{"formula": "BaAsF5", "sg": "Pbcm", "xc": "r2SCAN", "V/N [Å3/atom]": 16.9}
{"formula": "kononovite (NaMg(SO4)F)", "xc": "r2SCAN", "V/N [Å3/atom]": 11.4}
{"formula": "Ag3In(AsO4)2", "sg": "C2/m", "xc": "r2SCAN", "V/N [Å3/atom]": 13.5}
{"formula": "glaserite-type Rb3Lu(PO4)2", "xc": "r2SCAN", "V/N [Å3/atom]": 15.9}
{"formula": "Bi3(TeO6)(BO3)", "sg": "P63", "xc": "r2SCAN", "V/N [Å3/atom]": 14.1, "expt.": "volume 13.97 Å³/atom (293 K, diffraction)"}
{"formula": "CaNi2Fe(PO4)3", "sg": "Imma", "xc": "r²SCAN+U", "V/N [Å3/atom]": 11.5}
{"formula": "Cu2CdSnSe2S2", "sg": "Fmm2", "xc": "r2SCAN", "V/N [Å3/atom]": 22.8}
{"formula": "BaGa2O4", "sg": "P6322", "xc": "r2SCAN", "V/N [Å3/atom]": 15.9}